DFT results

| crystal | symmetry | system | theory | remark | result | lab value |
|---|---|---|---|---|---|---|
| L12 MnPt3 | Pm-3m | Ga_Mn, 1 out of 8 | PBEsol | - | electronic DOS in a window of about ±0.4 eV centered on the Fermi energy 0.775 states/eV per atom; spin polarization near E_F 31.01 %; cell spin magnetic moment 28.91 μ_B; highest spin moment of any atom 3.668 μ_B | - |
| InGa2B2P5 | R3m | (11-20) surface, 5.4 Å slab | HSE06 | doubtful: the cells may differ in a second way, such as a distortion that only some of them made, so their differences needn't come from the stated change | E_vac − E_VBM 4.7 eV | - |
| SnPtS4 | P-3m1 | neutral Sn_i, relative to the pure elements, supercell of 36 atoms | TM | doubtful: it includes the strain energy of another functional's geometry | ΔE_f 1.2 eV | - |
| MnRhNiGa | F-43m | - | HSE06 | - | theoretical E_g 0.0 eV | - |
| Ti3VCo4 | P4/mmm | (110) surface, 4.1 Å film | PBEsol | - | magnetic moment 0.0 μB/atom | - |
| Mn3CoNi4Al8 | I4/mmm | - | r2SCAN | doubtful | magnetic moment 0.5 μB/atom | - |
| MoSeTe | Imm2 | S_Se (site 2 of 2), 1 out of 8 | rVV10 | - | substitution energy E_sub -0.5 eV | - |
| Rh4InSn6 | I-42m | - | WC | - | electronic DOS in a window of about ±0.4 eV centered on the Fermi energy 0.382 states/eV per atom | - |
| IrCo2Ni | P-6m2 | (11-20) surface, 3.9 Å slab | r2SCAN+rVV10 | - | electronic DOS in a window of about ±0.2 eV centered on the Fermi energy 0.773 states/eV per atom; spin polarization near E_F -56.30 %; highest spin moment of any atom 2.223 μ_B | - |
| MgPt5P | P4/mmm | Pb substituting for Mg, 1 in 4 | SOGGA | - | electronic DOS in a window of about ±0.4 eV centered on the Fermi energy 0.321 states/eV per atom | - |
| BaEu2NiO5 | Immm | (100) surface, 5.7 Å film | r2SCAN | - | electronic DOS in a window of about ±0.2 eV centered on the Fermi energy 0.417 states/eV per atom; spin polarization near E_F 100 %; highest spin moment of any atom 6.230 μ_B | - |
| sillimanite (Al2SiO5) | Pnma | Mn_Al (6-fold site), 1 out of 8 | r2SCAN+rVV10 | - | cell spin magnetic moment 4 μ_B; highest spin moment of any atom 3.442 μ_B | - |
| GeSSe | Pmm2 | nanosheet, layer count 3 | LDA | - | cleavage energy E_cl 0.2 J/m^2 | - |
| Al3BNP3 | Cm | (010) surface, 8.7 Å slab | HSE06 | - | conduction band minimum below the vacuum level 4.2 eV | - |
| Hg3SSe2 | Cm | - | HSE06 | - | theoretical HOMO-LUMO energy gap ΔE_HL 0.077 eV | - |
| Sc3TlB | R-3m | C substituting for B, 1 in 7 | HSE06 | doubtful: it includes the strain energy of another functional's geometry | substitution energy E_sub -1.5 eV | - |
| Ti2Pd5 | C2/c | (001) surface, 10.6 Å slab | r2SCAN | - | mean nearest-neighbour (NN) spacing 2.523 Å; vertical distance between the film's topmost and bottommost nuclei 9.758 Å; minimum atomic pair distance r_min 2.426 Å | - |
| CoPdCuSn | P3m1 | (11-20) surface, 7.8 Å slab | r2SCAN | doubtful | electronic DOS in a window of about ±0.2 eV centered on the Fermi energy 0.502 states/eV per atom; spin polarization near E_F -15.57 % | - |
| α-GeTe | - | Na_Ge, 1 out of 16 | LDA | doubtful: it includes the strain energy of another functional's geometry | substitution energy E_sub -1.0 eV | - |
| SrCaMg8Ge6 | I4/mmm | - | PBEsol | - | volume 22 Å3/atom | - |
| Ba2CuAu3P8 | C2 | - | r2SCAN | - | heat of formation -0.5 eV per atom | - |
| TiCo6Si6 | P-31m | Sb_Si (site 1 of 3), 1 out of 18 | HSE06 | - | electronic DOS in a window of about ±0.4 eV centered on the Fermi energy 0.228 states/eV per atom; highest spin moment of any atom 0.624 μ_B | - |
| MgPtIn4 | I4/mcm | Ni substituting for Pt, 1 in 4 | r2SCAN | - | electronic DOS in a window of about ±0.4 eV centered on the Fermi energy 0.371 states/eV per atom | - |
| CuClI | P-1 | (100) surface, 12.1 Å slab | r2SCAN | - | vacuum work function 6.2 eV | - |
| Mg3ZrCu8 | P3m1 | Fe_Cu (site 1 of 4), 1 out of 24 | r2SCAN | - | electronic DOS in a window of about ±0.4 eV centered on the Fermi energy 0.433 states/eV per atom; spin polarization near E_F -5.34 %; cell spin magnetic moment 3.102 μ_B; highest spin moment of any atom 2.967 μ_B | - |
| Ni3PtSi4 | Pm | - | PBEsol | - | volume 13 Å3/atom | - |
| CsVMo2O8 | P-3m1 | (10-10) surface, 14.7 Å slab | PBEsol | - | surface energy per unit area 1.0 J/m^2 | - |
| Sr2SnO4 | P42/ncm | Cr_Sn, 1 out of 4 | RS-DDH | doubtful | theoretical widest band gap in the vicinity of the Fermi level 3.443 eV | undoped Sr2SnO4 (Cmce): optical gap 4.6 eV (roughly, at an unstated temperature, by optical absorption) |
| D019 WIr3 | P63/mmc | Pd_W, 1 out of 6 | PBEsol | - | substitution energy E_sub 2.0 eV | - |
| Mg5Ta3N8 | R-3m | neutral Va_N (next to 3 Mg and 3 Ta), simulation box of 32 atoms | r2SCAN | - | average outward relaxation of the first-neighbor shell around the defect 0.027 Å; greatest distance moved by any host atom 0.041 Å | - |
| Cu3AsTe4 | Fmm2 | - | mBEEF | - | electronic DOS in a window of about ±0.4 eV centered on the Fermi energy 0.386 states/eV per atom | - |
| TiCoAl | Cmcm | (100) surface, 7.7 Å slab | PBEsol | - | vacuum work function 4.1 eV | - |